| Crystal | Space group | System | Theory | Remark | Result | experiment |
|---|---|---|---|---|---|---|
| ZrP$_{2}$ | Pnma | - | DFT (r2SCAN) | - | shear modulus of elasticity 85 GPa; modulus of elasticity in tension 209 GPa | - |
| triclinic Mo$_{2}$Ag$_{2}$O$_{7}$ | - | - | DFT (r2SCAN) | - | shear modulus of elasticity 18 GPa; modulus of elasticity in tension 47 GPa | - |
| half-Heusler SnNiZr | F-43m | - | DFT (r2SCAN) | - | lattice contribution to the thermal conductivity along a at 300 K (Boltzmann transport, r2SCAN functional) 17.89 W/(m·K); phonon thermal conductivity along b at 300 K from r²SCAN Boltzmann transport calculations 17.89 W/(m·K); κ$_{ph}$ ∥ c (300 K, BTE, r2SCAN) 17.89 W/(m·K); Λ at κ$_{cum}$/κ$_{L}$ = 0.5 (r2SCAN phonon BTE, 300 K) 47.3 nm; directionally averaged lattice thermal conductivity κ$_{l}$ at 300 K for a monoisotopic composition (Peierls–Boltzmann equation, r2SCAN) 19.95 W/(m·K); four-phonon contribution to the total scattering rate of heat-carrying phonons at 300 K (BTE, r2SCAN) 4.3 % | thermal conductivity 10 W/(m K) (half-Heusler, lattice part, approximate), thermal conductivity 8.8 W/(m K) (half-Heusler, 298 K) |
| RbTl3O5 | Pnma | - | r2SCANh | - | theoretical smallest direct band-gap energy E$_{g}$,dir 1.08 eV; theoretical E$_{gap}$ with SO coupling 1.07 eV; density 8.61 g/cc; formation energy with respect to competing phases -6 meV/atom | - |
| ReCrSrO$_{6}$ | P312 | - | DFT (r2SCAN) | - | shear modulus of elasticity 45 GPa; modulus of elasticity in tension 118 GPa | - |
| Sr$_{3}$BO$_{3}$P | P6$_{3}$/mmc | - | DFT (r2SCAN) | - | formation energy per atom -2.57 eV atom⁻¹ | - |
| ZnNa$_{4}$P$_{2}$ | R-3m | - | AMSET without the carriers' screening of phonons (r2SCAN's bands fitted to HSE06's, with spin-orbit coupling) | - | Fröhlich scattering fraction for holes in the impurity-free crystal at 900 K 94 %; ratio of the maximum p-type power factor along the best axis to the worst-axis power factor at the same carrier concentration (AMSET, 900 K) 2.4; maximum p-type power factor along the best axis at 900 K from AMSET 10.3 μW/(cm K²); σ (p = 10¹⁹ cm⁻³, 900 K, AMSET) 2 S/cm; AMSET-calculated mobility at 900 K for a hole concentration of 10¹⁹ cm⁻³ 2 cm² V⁻¹ s⁻¹ | - |
| Sc$_{2}$SiI$_{2}$ | R-3m | - | r2SCAN+D4 | - | B$_{0}$ 28 GPa | - |
| NiGd$_{6}$Te$_{2}$ | P-62m | - | DFT (r2SCAN) | - | total magnetic moment per atom 5.28 μ_B/atom | - |
| In$_{2}$CaO$_{4}$ | Pnma | - | hybrid DFT (HSE06) | - | theoretical smallest direct band-gap energy E$_{g}$,dir 3.58 eV; theoretical E$_{gap}$ with SO coupling 3.57 eV; density 6.31 g/cc; formation energy with respect to competing phases 9 meV/atom | band gap 3.88 eV (orthorhombic, powder, diffuse reflectance), band gap 3.2 eV (powder, approximate, RuO2-loaded photocatalyst) |
| ScHf5Si4 | Amm2 | - | DFT (r2SCAN) | - | density 9.63 g/cc; atomisation energy per atom 6.30 eV atom⁻¹; total density of states (TDOS) at E$_{F}$ 0.74 per eV per atom | - |
| Cu2ZnIn2S5 | C2221 | - | DFT (r2SCAN) | - | average volume per atom 20.9 Å³ per atom | - |
| ScNdSi | I4/mmm | - | r2SCAN+rVV10 | - | width of the hyperbolic energy window 0.00 eV; chroma in the L*a*b* color space 3; CIELAB L* 74; redness (a*) 2; CIE b* 1; minimum plasma energy over polarizations 1.61 eV | - |
| (111)-oriented Ag$_{7}$Pd surface | Fm-3m | - | DFT (r2SCAN) | - | surface energy σ 0.99 J m-2 | - |
| Na<sub>9</sub>ScMo<sub>6</sub>O<sub>24</sub> | R-3 | - | HSE06, with r2SCAN's spin-orbit correction | - | theoretical band gap energy E$_{g}$ of the photodiode material 5.72 eV | - |
| chalcopyrite CaGeN$_{2}$ | - | - | strained cells' stresses (r2SCAN) | - | input longitudinal modulus for the AMSET calculation 199 GPa | - |
| (11-22)-oriented Zr$_{5}$Sb$_{3}$S surface | P6$_{3}$/mcm | - | DFT (PBEsol) | - | electron work function 3.82 eV | - |
| ZnAl2GeN4 | Pmn21 | start: r²SCAN, carriers: holes | G₀W₀@r2SCAN, with spin-orbit coupling where it matters, averaged at 300 K, over all directions | - | average effective mass of holes in one-shot GW 1.92 m_0 | - |
| K<sub>6</sub>ZnSe<sub>4</sub> | P6<sub>3</sub>mc | - | hybrid DFT (HSE06) | - | theoretical smallest direct band-gap energy E$_{g}$,dir 2.58 eV | - |
| Al$_{4}$Fe$_{3}$Mn | P4/mmm | - | DFT (PBEsol) | the magnetic order is undecided | total magnetic moment per atom 0.04 μ_B/atom | - |
| (100)-oriented AgPd$_{2}$Mn surface | I4/mmm | - | DFT (r2SCAN) | - | surface energy σ 1.43 J m-2 | - |
| (111)-oriented Tl$_{4}$LaBa$_{3}$ surface | P4/mmm | - | DFT (r2SCAN) | - | surface energy σ 0.55 J m-2 | - |
| Sc$_{4}$Ge$_{3}$ | I-43d | - | DFT (r2SCAN) | - | formation energy per atom -0.93 eV atom⁻¹ | - |
| AlThSbO6 | P312 | - | phonons at Γ and the response to a field (r2SCAN) | - | static relative permittivity supplied to AMSET 14.7; effective polar phonon energy 65 meV | - |